Within MEAM (force field), 33R-silicon carbide [R3m, no. 160] is found to have an atomic volume of 10.4 Å³ per atom. When SiC (P3m1) is measured, the volume is 10.33 Å³/atom (diffraction). Within PBEsol, cubic BaSrZn [F-43m, no. 216] is found to have an E_form of 0.02 eV per atom. tetragonal CuPt4 [I4/m, no. 87] (-1.6% biaxial strain in the (001) plane) was studied in MEAM (force field), where its atomic volume equals 14.4 Å³ per atom. Within TPSS, tetragonal SnGeN2 [I-42d, no. 122] (on the lattice of ZnGeN2) is found to have a near-Fermi-level density of states (DOS, window half-width ≈ 0.2 eV) of 0.261 states/eV per atom. B2 CoGa [Pm-3m] (at 6 GPa) was studied in PBEsol, where its atomic volume equals 11.1 Å³ per atom. Experiment gives CoGa (Pm-3m) at ambient pressure a volume of 11.92 Å³/atom (diffraction). trigonal MgCd3Hg2Te6 [P3m1, no. 156] (+1.2% uniaxial strain along [1-100]) was studied in r2SCAN (remark: without LO-TO splitting), where its highest optical phonon frequency at Γ equals 259 cm-1. Within PBEsol, trigonal Pb2CdS2Se [P3m1, no. 156] is found to have a frequency of the lowest Γ-point optical mode (negative values denote imaginary frequencies) of 48.91 cm-1, an average κ_L at 300 K of 1.138 W/m-K, a basal-plane (⊥ c) lattice thermal conductivity at T = 300 K of 1.124 W/m-K, a c-axis lattice thermal conductivity at 300 K of 1.165 W/m-K and an average κ_L at 300 K (isotopically pure) of 1.139 W/m-K. Within HISS, orthorhombic ZrSi4C2Ge3 [Imm2, no. 44] is found to have a near-Fermi-level density of states (DOS, window half-width ≈ 0.2 eV) of 0.151 states/eV per atom.